* orthorhombic Co5F12Tl [#65]: PBE+U volume 13.2 Å³ per atom
* tetragonal Au8Li [#139]: HSE06 volume 17.1 Å³ per atom
* tetragonal CaLa5S8 [#82]: TM volume 23.2 Å³ per atom
* zinc-blende SiSn: r²SCAN+SOC volume 27.4 Å³ per atom
* orthorhombic IrNb2O8Ru [#44]: LDA volume 10.9 Å³ per atom
* tetragonal LaO4P [#88]: r2SCAN volume 12.3 Å³ per atom [expt.: LaO4P (P21/c): volume = 12.74 Å³/atom (diffraction)]
* cubic Ca3GeO5 [#215]: LDA volume 13.8 Å³ per atom
* orthorhombic CsI4MgRb [#65]: PET-MAD-S 1.6 (machine-learned potential) volume 45.3 Å³ per atom
* HfTaV2C4 [C2/m], +1.5% uniaxial strain along [100]: PET-MAD-S 1.6 (machine-learned potential) volume 10.4 Å³ per atom
* tetragonal InScSe2 [#123]: optPBE-vdW volume 24.5 Å³ per atom
* monoclinic PdSi4Ti2Zr [#6]: r2SCAN volume 15.6 Å³ per atom
* tetragonal Br2I4NbRb2 [#139]: r2SCAN volume 39.6 Å³ per atom
* tetragonal CaO3Ti perovskite: HSE06 volume 11.1 Å³ per atom [expt.: volume = 11.76 Å³/atom (298 K, diffraction)]
* HfMn2Hg3 [P4/mmm]: PBEsol volume 17.9 Å³ per atom
* HfTa3 [Fm-3m]: r2SCAN volume 18.9 Å³ per atom
* trigonal HfMo2V8W [#156], P = 2.5 GPa: PBEsol volume 14.1 Å³ per atom
* triclinic Ag4CdHgS4Se4Sn2 [#1], P = 1 GPa: PET-MAD-S 1.6+D3(BJ) (machine-learned potential) volume 25.2 Å³ per atom
* tetragonal Ge2MnNiSr [#119]: PBEsol volume 17.9 Å³ per atom
* Mn2Pd3Ag4Au2 [C2/m], spins ferromagnetic: PBEsol volume 15.6 Å³ per atom
* Sc4HfNi5 [P4/mmm]: PBEsol volume 15.4 Å³ per atom
* trigonal GaInP2 [#156], +0.75% (0001) biaxial strain: GFN1-xTB (tight binding) volume 24.4 Å³ per atom
* monoclinic Mg2P4Sr3 [#12]: MACE-MPA-0 (machine-learned potential) volume 24.6 Å³ per atom
* monoclinic Ba2O8Ru3 [#12]: MACE-MPA-0 (machine-learned potential) volume 15.4 Å³ per atom
* WNiRu3 [Cm]: r2SCAN volume 13.5 Å³ per atom
* monoclinic B2Ba2MnO6 [#12], opposite spins on successive (110) layers: PBEsol volume 12.7 Å³ per atom
* IrNi5 [P-62m], +1.5% biaxial strain in the (0001) plane: LDA volume 11.0 Å³ per atom
* CoPSe [P21/c], +2.4% biaxial strain in the (100) plane: HSE06 volume 15.3 Å³ per atom
* MnRu2Ga [R-3m], -0.75% biaxial strain in the (10-10) plane: PET-OMat-S (machine-learned potential) volume 13.3 Å³ per atom
* tetragonal AgFPbSe [#129]: PET-OMAD-S (machine-learned potential) volume 19.5 Å³ per atom
* cubic CdO6Sr2U [#225]: r²SCAN+D3(BJ) volume 15.4 Å³ per atom
* SnGe4Si7 [P3m1], -1.5% biaxial strain in the (0001) plane: vdW-DF2 volume 23.5 Å³ per atom
* tetragonal Pb4SSeTe2 [#123]: PET-OMAD-S (machine-learned potential) volume 30.5 Å³ per atom